crystal	symmetry	system	theory	remark	result	observed
Pb2SnI6	P3m1	Bi_Pb (site 2 of 2), substituted fraction x = 1/8	PBE+D3(BJ)	-	substitution energy 1.81 eV	-
ordered Sn0.25Si0.25Ge0.5	R3m	neutral Va_Ge (next to 1 Si and 3 Sn), 28-atom simulation cell	GGA-PBEsol	-	mean outward shift of the defect site's first shell of neighbours -0.453 Å; largest shift of a host atom 0.527 Å	-
Pt2AgZn(110)	P4/mmm	6.1 Å slab	r²SCAN	-	work function 4.91 eV	-
Ag6AlSn	Pmm2	neutral Va_Ag (site 3 of 4), 32-atom simulation cell	r²SCAN	-	density of states within about 0.4 eV of the Fermi level 0.295 states/eV per atom	-
diamond-cubic Ge	Fd-3m	(110) surface, 4.0 Å film, hydrogen-capped	RPBE	-	ionization energy 4.93 eV	-
Ta2O5 (ditantalum pentoxide)	C2/m	-	GW (G0W0 from PBE)	-	calculated band gap 4.82 eV	Ta2O5 (phase not stated): band gap = 3.9 eV
In2GaAl2As5	Cm	-	PW91	-	mean electron mass 0.05 m_e	-
Ti2GaSeS2	C2	-	GGA-PBEsol	-	lattice constant a 7.487 Å; lattice constant b 5.930 Å; lattice constant c 4.644 Å; density 5.263 g/cm³; mean distance to the nearest neighbour 2.469 Å; β of the conventional cell 109.2 °	-
ordered Hf0.5Zr0.5O2(010)	Pc	10.1 Å slab	GGA-PBEsol	-	ionization energy 7.09 eV	-
GeSb2Se2Te2	R-3m	P substituting for Se, 1 in 8	GGA-PBEsol	-	substitution energy 0.84 eV	-
Ga3AlSb2As2	Pmm2	neutral Va_Ga (site 2 of 4), 32-atom simulation cell	r²SCAN	-	mean outward shift of the defect site's first shell of neighbours -0.315 Å; largest shift of a host atom 0.426 Å	-
TiSnSe4	P2/m	As_Se (next to 1 Sn and 2 Ti), substituted fraction x = 1/16	DFT-LDA	-	density of states within about 0.4 eV of the Fermi level 0.329 states/eV per atom	-
ZrSn3S8	R-3m	Cl_S (next to 3 Sn), substituted fraction x = 1/32	PBE0	-	calculated widest gap near the Fermi level 1.252 eV; calculated gap between filled and empty levels 0.576 eV; net spin moment of the cell 1 μB; largest spin moment on one atom 0.052 μB	-
ordered ZnS0.5Se0.5(11-20)	R3m	5.9 Å slab	GGA-PBE	-	surface energy 0.38 J/m2	-
Hf3ZrS5Se3	Pm	neutral Va_S (site 2 of 5), 24-atom simulation cell	DFT-LDA	doubtful: the moment doesn't fit the electron count, so bands are partly filled on this k-mesh	net spin moment of the cell 1.523 μB; largest spin moment on one atom 0.334 μB	-
Ge3Sn3P5N3	P-6	-	GGA-PBE	-	density of states within about 0.4 eV of the Fermi level 0.217 states/eV per atom	-
Zr2TiPtSi4	Pm	neutral Va_Si (next to 2 Pt, 2 Si, 2 Ti and 3 Zr), 32-atom supercell, elemental reference states	r²SCAN	-	defect formation energy 0.64 eV	-
SnGe2Si5C4	Pm	-	PET-MAD-S 1.6 (machine-learned potential)	-	volume 14.1 Å³/atom	-
CrPS4 (chromium phosphorus tetrasulfide)	C2/m	2D slab, 1 monolayer	rev-vdW-DF2	-	hole mass (harmonic mean over directions) 1.085 m_e; largest spin moment on one atom 2.779 μB	-
Fe2SeTe	Pmmn	(100) surface, 3.9 Å film	GGA-PBEsol	-	mean distance to the nearest neighbour 2.390 Å; distance between the film's outermost nuclei 2.892 Å; shortest distance between two atoms 2.321 Å	-
In5GaP3Sb3	Pm	-	GGA-PBEsol	-	mean distance from P to its 4 nearest neighbours 2.569 Å	-
VSn2SSe5	Cm	2D slab, 2-layer stack	PBE+D3(BJ)	-	mean distance to the nearest neighbour 2.499 Å; height between the outermost atoms 8.800 Å; mean spacing of the layers 5.736 Å	-
ZrTiO4	Pmc21	neutral O vacancy (next to 2 Ti), 24-atom cell	GGA-PBE	-	mean outward shift of the defect site's first shell of neighbours -0.014 Å; largest shift of a host atom 0.147 Å	-
SnGeSi	P-3m1	-	GGA-PBEsol	-	lattice constant a 4.150 Å; lattice constant c 10.23 Å	-
AgI	I-4m2	neutral Li interstitial, under +3% of biaxial strain in the (001) plane, 32-atom cell, Ag-rich	r²SCAN	doubtful: it includes the strain energy of another functional's geometry	defect formation energy -0.38 eV	-
TaMo3CN3	P3m1	-	revPBE+SOC	-	density of states within about 0.4 eV of the Fermi level 0.344 states/eV per atom	-
Ti2WMoSi4	Pmm2	-	r²SCAN	-	lattice constant a 3.120 Å; lattice constant b 7.849 Å; lattice constant c 4.779 Å; density 6.921 g/cm³; mean distance to the nearest neighbour 2.570 Å; mean distance from Mo to its 12 nearest neighbours 2.764 Å	-
niccolite (nickel monoarsenide)	-	(10-10) slab, 12.7 Å slab	GGA-PBEsol	-	surface energy 1.05 J/m2	-
L10 NiFe	P4/mmm	(101) surface, 10.1 Å film	GGA-PBE	-	net moment 1.67 μB/atom	-
zinc-blende niobium(III) nitride	-	-	MACE-MPA-0 (machine-learned potential)	-	volume 13.0 Å³/atom	NbN (Fm-3m): volume = 10.50 Å³/atom (diffraction)
CoNi2Cl5Br	Cm	-	r2SCAN0	-	net moment 0.78 μB/atom	-
ordered FeS0.5Se0.5	P4mm	2D slab, 1 monolayer	DFT-LDA	doubtful	work function 4.18 eV	-